Calculated properties

Calculations on Zr6NiGa2 in P-62m (at 4 GPa) with PBEsol+DMFT yield a computed band gap of 0.00 eV.
Calculations on V7Cr in I4/mmm (+3% biaxial strain in the (001) plane) with PET-MAD-S 1.6 (machine-learned potential) yield an energy difference ΔE with respect to the unstrained lattice of 15.69 meV per atom and a mean in-plane normal stress in the tension-positive convention of 6.251 GPa.
With HISS+SOC, we obtain for double perovskite barium lutetium tantalate a V/N of 14.6 Å³/atom.
Calculations on Sc2Cu2Zn in No. 71 with hybrid DFT (HSE06) yield an electronic density of states near the Fermi level (within about 0.2 eV) of 0.556 states/eV per atom.
With DFT-PBEsol, we obtain for K4H3Br in No. 47 an incompressibility of 15 GPa.
Calculations on BiAlSe3 in No. 160 with r2SCAN+D3(BJ) yield a conduction-band effective mass of 0.31 mₑ.
Calculations on titanium orthosilicate (TiSiO4) in No. 109 with DFT-PBEsol yield a V/N of 9.1 Å³/atom.
Calculations on BeCu2SiTe4 in No. 82 with HLE17 yield a conduction-band effective mass of 0.29 mₑ.
With DFT-PBEsol, we obtain for SrMgTiPt2 in No. 119 a basal-plane resistivity scaling figure of merit (ρ0λ) of 16.77 10⁻¹⁶ Ω m², a ρ0 × λ (∥ c) of 24.34 10⁻¹⁶ Ω m², a Poisson's ratio from the Hill-averaged bulk and shear moduli of 0.364, a polycrystalline longitudinal elastic wave velocity vl of 3.889 km s⁻¹, a polycrystalline transverse sound velocity of 1.799 km s⁻¹ and an elastic-constant Debye temperature TD of 219.8 K.
Calculations on KAg2PSe4 in No. 121 with DFT-PBEsol (remark: without LO-TO splitting) yield a top zone-centre optical mode of 400 1/cm.
Calculations on YCd2BiO6 in No. 146 with SevenNet-0 (machine-learned potential) (remark: without LO-TO splitting) yield a top zone-centre optical mode of 593 1/cm.
Calculations on Li3VSe4 in No. 215 with DFT-PBEsol (remark: without LO-TO splitting) yield a top zone-centre optical mode of 435 1/cm.
Calculations on Ga2AlBN4 in No. 156 with r2SCAN+SOC yield a hole effective mass (harmonic mean over directions) of 0.624 mₑ.
With DFT-PBEsol, we obtain for SnSi5C6 in P1 a V/N of 11.6 Å³/atom.
With DFT-PBEsol, we obtain for ordered TaMo0.5W2.5 in No. 115 a c33 of 495.8 GPa, a c44 of 107.9 GPa, a Poisson's ratio from the Hill-averaged bulk and shear moduli of 0.310, a polycrystalline longitudinal elastic wave velocity vl of 5.061 km s⁻¹, a polycrystalline transverse sound velocity of 2.654 km s⁻¹ and an elastic-constant Debye temperature TD of 350.6 K.
With r2SCAN+SOC, we obtain for SrMg2PtSn in No. 42 a computed band gap of 0.00 eV.
With DFT-PBEsol, we obtain for Mg2Ga in No. 129 a wavenumber of the lowest-lying optical phonon at the Brillouin zone centre (negative if imaginary) of 83.72 1/cm.
Calculations on chalcostibite copper antimony disulfide (-1% [001] uniaxial strain) with DFT-PBEsol yield a V/N of 19.9 Å³/atom. Experimentally, unstrained CuSbS2 (Pnma) has a volume of 20.69 Å³/atom (diffraction).
With r2SCAN50, we obtain for MgGeN2 in R3m a V/N of 11.4 Å³/atom.
Calculations on VZr2Se6 in No. 162 with r2SCAN+D3(BJ) yield a V/N of 23.8 Å³/atom.
Calculations on BaPdIn in No. 187 with PET-MAD-S 1.6 (machine-learned potential) yield a heat of formation of -0.64 eV per atom.
Calculations on TiVCSi in No. 25 with DFT (r2SCAN) yield an electronic density of states near the Fermi level (within about 0.2 eV) of 0.594 states/eV per atom.
Calculations on NaSrAlH6 in No. 216 (shear strain of +4.5% between the [001] and [110] directions) with DFT (LDA) yield a mean clamped-ion dielectric constant of 4.138 and an orientationally averaged refractive index in the long-wavelength limit of 2.034.
With r2SCAN0, we obtain for In3NbO4 in Imm2 a computed band gap of 2.69 eV.
With rev-vdW-DF2, we obtain for δ-AuSn in P63/mmc (-0.5% uniaxial strain along [0001]) a wavenumber of the lowest-lying optical phonon at the Brillouin zone centre (negative if imaginary) of 47.31 1/cm.
Calculations on CaPdCl5 in No. 15 with DFT (r2SCAN) yield a d_avg (Cl site to first-shell neighbours) of 2.462 Å.
Calculations on ordered Ti0.5Zr0.5Zn in No. 225 with SOGGA (remark: without LO-TO splitting) yield a top zone-centre optical mode of 236 1/cm.
Calculations on CH5NO2 in No. 7 (pressure: 2 GPa) with r2SCAN+D3(BJ) yield a V/N of 7.7 Å³/atom.
With DFT-PBEsol, we obtain for YIn2Cu3O6 in No. 12 a polycrystalline transverse sound velocity of 2.385 km s⁻¹ and an elastic-constant Debye temperature TD of 331.5 K.
Calculations on Au2ZnSiTe4 in No. 82 with hybrid DFT (HSE06) yield a conduction-band effective mass of 0.06 mₑ.
Calculations on GeSn9 in R3m (+3% biaxial strain in the (0001) plane) with GFN1-xTB (tight binding) (remark: without LO-TO splitting) yield a top zone-centre optical mode of 225 1/cm.
With DFT-PBEsol, we obtain for KIn2TaSe4 in No. 121 a mean clamped-ion dielectric constant of 8.155 and an orientationally averaged refractive index in the long-wavelength limit of 2.856.